Simulation summary

[DFT-r2SCAN] Cs2RbLuF6 [Fm-3m] (remark: without LO-TO splitting): highest zone-center phonon = 504 cm-1
[DFT-r2SCAN] K2SnB2O6 [R-3m]: magnetic moment = 0.00 μB/atom
[anisotropic Eliashberg theory in PBEsol] Nb3Sb [Pm-3n]: superconducting temperature by anisotropic Eliashberg theory = 0.0 K [experiment: superconducting temperature 0.2 K]
[r2SCAN+U] NiY2BaO5 [Immm]: magnetic moment = 0.00 μB/atom
[r2SCAN+rVV10] Al2Li2Te3Se [C2]: magnetic moment = 0.00 μB/atom
[r2SCAN+rVV10] TiK2OS2 [C2/c]: volume = 22.1 Å³/atom
[vdW-DF3-opt2] SbOI [P4/nmm]: formation energy = -0.93 eV/atom
[r2SCAN+rVV10] HfNiS2 [R3m]: volume = 17.1 Å³/atom